Calculated properties

Formula & Space group & System & Functional & Remark & Result & lab value \\
\hline
tetragonal La$_{2}$Pd$_{4}$GeAs$_{3}$ & P-4m2 & neutral native As interstitial (As$_\text{i}$), 30-atom supercell, referenced to the pure elements & rev-vdW-DF2 & doubtful: it includes the strain energy of another functional's geometry & defect formation enthalpy ΔH$_{f}$ 2.71 eV & - \\
monoclinic TiAl$_{3}$ (titanium trialuminide) & C2/m & Zr dopant on a Ti site (Zr$_\text{Ti}$), substitution level 1/9 & GGA-PBEsol & doubtful: it relaxed to a cell whose proportions differ from the given one's by over 8% & ΔE$_{sub}$ 0.17 eV & - \\
trigonal Sc$_{10}$Ge$_{3}$Te$_{3}$ & P31m & As dopant on a Ge site (As$_\text{Ge}$), substitution level 1/9 & r2SCAN+SOC & - & electronic density of states near the Fermi level (within about 0.4 eV) 0.750 states/eV per atom & - \\
PdAuAl$_{4}$ & - & (101)-oriented film, approximately 14 Å thick, {111} in cubic notation, with gallium replacing the outermost aluminum & optPBE-vdW & doubtful & electronic density of states near the Fermi level (within about 0.2 eV) 0.434 states/eV per atom & - \\
hexagonal HfAgZn & P-62m & neutral Ag vacancy (V$_\text{Ag}$) (next to 2 Ag, 3 Hf and 6 Zn), 27-atom supercell, referenced to the pure elements & r²SCAN & - & defect formation enthalpy ΔH$_{f}$ 0.92 eV & - \\
Ga3Al5As8 & Pm & Cd substituting for Al (site 2 of 5), 1 in 10 & HSE06 & doubtful: it includes the strain energy of another functional's geometry & ΔE$_{sub}$ 1.97 eV & - \\
orthorhombic PrGeSi & Imma & - & HSE06 & - & calculated energy gap 0.00 eV & - \\
In3GaP2Sb2 & R3m & neutral Ga-on-In antisite (next to 4 P), 32-atom cell & GGA-PBEsol & - & electronic density of states near the Fermi level (within about 0.4 eV) 0.057 states/eV per atom & - \\
V8N & P42/mnm & (100) surface, 17.2 Å film & r2SCAN+rVV10 & - & calculated energy gap 0.00 eV & - \\
orthorhombic Ag$_{2}$SiTe$_{3}$ & Cmc2$_{1}$ & - & HSE06 & - & formation energy from the elements -0.17 eV/atom & - \\
YAuBi2 & C2/m & neutral Bi vacancy (12-fold site), 32-atom cell & r²SCAN & - & electronic density of states near the Fermi level (within about 0.4 eV) 0.365 states/eV per atom & - \\
tetragonal NaPdTl$_{2}$F$_{6}$ & I4/mmm & - & HSE12s & - & electronic density of states near the Fermi level (within about 0.4 eV) 0.274 states/eV per atom & - \\
monoclinic Cd$_{4}$HgSeTe$_{4}$ & Cm & - & PET-MAD-S 1.6 (machine-learned potential) & - & incompressibility 40 GPa & - \\
Y4HfN5 & I4/m & - & optPBE-vdW & - & calculated energy gap 0.00 eV & - \\
monoclinic KNaPuCl$_{6}$ & Cm & - & GGA-PBEsol & - & calculated energy gap 0.38 eV & - \\
SrInBF6 & P1 & sheet, 2 layers & HSE06 & - & calculated energy gap 2.81 eV & - \\
tetragonal Ti$_{2}$RhSi$_{2}$ & P4/mbm & - & r2SCAN+SOC & - & V/N 14.5 Å^3/atom & - \\
Ni$_{2}$AuIn$_{4}$ & - & (10-11)-oriented film, approximately 7 Å thick, indexed in the ordered unit cell, with Sn on the outermost In sites & WC & doubtful & electronic density of states near the Fermi level (within about 0.2 eV) 0.574 states/eV per atom & - \\
Zr4Co3Rh3Ni6 & Fmmm & - & BEEF-vdW & doubtful: it includes the strain energy of another functional's geometry & alloy formation enthalpy from the Pmmm parent compounds Zr$_{2}$Rh$_{3}$Ni$_{3}$ and Zr$_{2}$Co$_{3}$Ni$_{3}$ 8.569 meV/atom & - \\
Cs2PdTe2 & Pbam & neutral Te vacancy, 30-atom cell & BLYP & - & calculated largest gap near E$_{F}$ 0.324 eV; calculated E$_{gap}$ (HOMO-LUMO) 0.324 eV & - \\
Sr2Pd2Bi3 & C2/m & - & PET-MAD-S 1.6 (machine-learned potential) & - & formation energy from the elements -0.65 eV/atom & - \\
monoclinic ordered In$_{0.5}$Ga$_{0.5}$N & Pm & - & HSE06 & - & calculated largest gap near E$_{F}$ 1.302 eV; calculated E$_{gap}$ (HOMO-LUMO) 1.302 eV & In0.5Ga0.5N (alloy, wurtzite, P63mc): band gap 1.75 eV (film, 295 K, optical absorption) \\
monoclinic La$_{2}$NiTiO$_{6}$ & P2$_{1}$/c & (010) surface plane, thickness t = 5.5 Å & r2SCAN+rVV10 & - & electron affinity 3.05 eV & - \\
MgCd3Hg4Te8 & Pm & Bi substituting for Hg (site 1 of 4), 1 in 8 & HSE06 & doubtful & ΔE$_{sub}$ 1.66 eV & - \\
monoclinic Ba$_{3}$In$_{2}$Sn$_{3}$ & P2$_{1}$/m & Bi dopant on a Sn site (Bi$_\text{Sn}$) (9-fold site), substitution level 1/12 & r2SCAN+rVV10+SOC & - & electronic density of states near the Fermi level (within about 0.4 eV) 0.417 states/eV per atom & - \\
cubic Hf$_{3}$ZrO & Pm-3m & N dopant on an O site (N$_\text{O}$), substitution level 1/8 & SevenNet-0 (machine-learned potential) & - & ΔE$_{sub}$ 1.12 eV & - \\
scrutinyite-type tin dioxide & - & - & HSE06 & - & formation energy from the elements -1.71 eV/atom & SnO2 (tetragonal, P42/mnm): formation enthalpy -580.7 kJ/mol (298 K) \\
cubic Sr$_{2}$ZrTaO$_{6}$ & Fm-3m & - & MACE-MPA-0 (machine-learned potential) & - & G$_{VRH}$ 71.29 GPa; polycrystalline Young's modulus (Hill) 186.2 GPa; elastic constant C$_{11}$ 305.5 GPa; elastic constant C$_{12}$ 86.67 GPa; elastic constant C$_{44}$ 53.16 GPa; highest Gamma-point phonon wavenumber of the calculated cell 727.1 cm^-1 & - \\
tetragonal ZrNi$_{2}$In$_{5}$ & I4/mmm & (100) surface plane, thickness t = 6.5 Å & GGA-PBEsol & - & E$_{surf}$ 1.15 J m-2 & - \\
rhombohedral Sn$_{2}$GeSi$_{3}$N$_{8}$ & R3m & Ce dopant on a Sn site (Ce$_\text{Sn}$) (4-fold site), substitution level 1/4 & r2SCAN+rVV10 & doubtful: it includes the strain energy of another functional's geometry & ΔE$_{sub}$ -1.68 eV & - \\
monoclinic Hg$_{2}$Zn$_{2}$STe$_{3}$ & Cm & (010) surface plane, thickness t = 6.5 Å & HSE06 & - & mean nearest-neighbor separation 2.524 Å; separation of the film's two opposite outermost atomic planes 4.987 Å; minimum interatomic distance 2.269 Å & - \\
cubic AuCu & Pm-3m & - & HSE06 & - & electronic density of states near the Fermi level (within about 0.2 eV) 0.230 states/eV per atom; Fermi-surface average of v$_{F}$ 15.47 10⁵ m/s & - \\